Calculated properties

- NbTaV2Se8 (space group P-1, #2): r2SCAN mean separation ⟨d⟩ between tantalum and its 6 closest neighbors 2.552 Å
- Li2TaNbO6 (space group R3, #146): CHGNet 0.3.0 (machine-learned potential) shear modulus (VRH average) 20.08 GPa, VRH-averaged elastic modulus E 55.12 GPa, Poisson's ratio from the Hill-averaged bulk and shear moduli 0.373, polycrystalline P-wave velocity 4.249 km/s, vt (polycrystal) 1.914 km/s, θD^el 283.7 K
- C54 titanium digermanide(0 0 1) surface (space group Fddd, #70), 6.6 Å film: PBE DOS within ~0.2 eV of EF 1.081 states/eV per atom
- Ta2NbN3, film with its surfaces parallel to the (10-10) planes, about 9 Å thick (on the ordered crystal's own axes), with P for the outermost N: PBEsol DOS within ~0.2 eV of EF 0.444 states/eV per atom
- InGaSeTe (space group R3m), sheet, 2 layers: PBE+D3(BJ) (remark: doubtful) ionization potential 5.2 eV
- ordered TaAs0.5P0.5(0 1 0) surface (space group Imm2, #44), 5.1 Å film: PBE E_surf 2.6 J/m2
- Lu2IrAgBi2 (space group R3m, #160), Pt substituting for Ag (PtAg), 1 in 4: PBEsol DOS within ~0.4 eV of EF 0.181 states/eV per atom
- ε-Ag3Sn (space group Pmmn, #59): WC calculated E_gap 0.0 eV; vs lab value: band gap 0 eV (a metal, no gap)
- SnSiGeO6 (space group P1), neutral O vacancy (site 6 of 6), 27-atom cell, from the pure elements: TPSS (remark: doubtful: it includes the strain energy of another functional's geometry) E_f 3.4 eV
- PtSSe, two-dimensional (2D) nanosheet: HSE06 calculated E_gap 2.3 eV
- cubic zinc telluride(1 1 0) surface, 13.1 Å film: PBE+D3 ionization potential 5.1 eV; vs lab value: ionisation energy 5.76 eV ((110) face)
- 2H-WSSe, two-dimensional (2D) nanosheet, 2 layers: PBE+D3(BJ) cleaving energy 0.6 J/m2